Computed values

Cd3Mg3SSe5 [P3m1] | DFT-PBE (remark: without LO-TO splitting) | ω_max(Γ) 348 cm⁻¹
wurtzite GaN | DFT-r2SCAN | harmonic average of the effective mass of holes over crystal directions 0.434 m0; vs experimental value: hole mass = 0.8 m_e (wurtzite)
Bi2FeO6Ti [Amm2], under biaxial strain of -4.5% in the (001) plane | LAK | highest spin magnetic moment among all atomic sites 3.607 μB
BaK2Si4 [Ima2], under biaxial strain of +0.75% in the (001) plane | DFT-PBE | cell volume per atom 31.1 A^3/atom
As, nanosheet | DFT-PBE | cell length a 3.685 Å | unit-cell parameter b 4.769 Å | average nearest-neighbor distance ⟨d_NN⟩ 2.495 Å | vertical height h between the lowest and highest atoms 2.400 Å
Ag3Ni [P4/mmm], -1.5% [110] uniaxial strain | revPBE | computed energy band gap 0.00 eV
InLiSe [P4/mmm] | DFT-PBE | cell volume per atom 25.9 A^3/atom
CMgN2 [R-3m] | TASK | computed energy band gap 5.26 eV
InN [P63/mmc] | PET-OMAD-S (machine-learned potential) | bulk modulus K 162 GPa; vs experimental value: InN (wurtzite, P63mc): bulk modulus = 139 GPa (from measured elastic constants)
MoNbO5 [Amm2] | DFT (LDA) | magnetization M 0.00 μB/atom
GaSbSe2Te, nanosheet, biaxially strained in plane by +4.5% | DFT-PBE (remark: doubtful: the gap is so narrow that the bands may be crossed or inverted) | computed smallest direct gap 0.670 eV
Ga4S2SeTe [R3m] | PBE+D3(BJ) | computed smallest direct gap 0.350 eV
ordered Sn0.25Si0.25Ge0.5 [R3m] | PW91 | computed energy band gap 0.00 eV
LaPd2As2 [I4/mmm], +4.5% biaxial strain in the (001) plane, other dimensions held | DFT-PBEsol | density of states within about 0.2 eV of the Fermi energy 0.355 states/eV per atom | E_strain 52.25 meV per atom | mean in-plane stress (negative in compression) 8.762 GPa
cubic perovskite BaNbO3 [Pm-3m], under biaxial strain of -3% in the (001) plane | TPSS | computed energy band gap 0.00 eV
As2Sb2Zn4Zr [P4/mmm], under biaxial strain of +1.5% in the (001) plane | DFT-r2SCAN | cell volume per atom 23.0 A^3/atom
CeCdCuO4 [I4mm] | DFT-PBEsol | cell volume per atom 12.3 A^3/atom
O2Si [P6422], +2.4% axial strain along [1-100] at fixed cross-section | DFT-PBE | computed smallest direct gap 5.620 eV; vs experimental value: unstrained O2Si (P42/mnm): optical gap = 8.75 eV (single crystal, 290 K, optical absorption threshold)
AlGa2P3 [P3m1] | GFN1-xTB (tight binding) | cell volume per atom 22.1 A^3/atom
ordered CsBr0.5I0.5 [P4/mmm] | PET-OMAD-S (machine-learned potential) | enthalpy of formation -1.76 eV per atom
CdFH3Mg [Amm2] | DFT-r2SCAN | harmonic average of the effective mass of holes over crystal directions 0.698 m0
Al3BiO9Sc2 [Cmmm] | DFT-PBE | crystal density 5.685 g/cm^3 | average nearest-neighbor distance ⟨d_NN⟩ 1.936 Å | cell length a 5.236 Å | unit-cell parameter b 15.82 Å | c lattice constant 3.693 Å | mean distance between the bismuth site and the 20 closest atoms 2.894 Å
BiCuSeTe [Pmc21] | PET-OMat-S (machine-learned potential) | cell volume per atom 28.7 A^3/atom
MnNiVO4 [Cmcm] | PBE+U | cell length a 5.949 Å | unit-cell parameter b 8.637 Å | c lattice constant 6.572 Å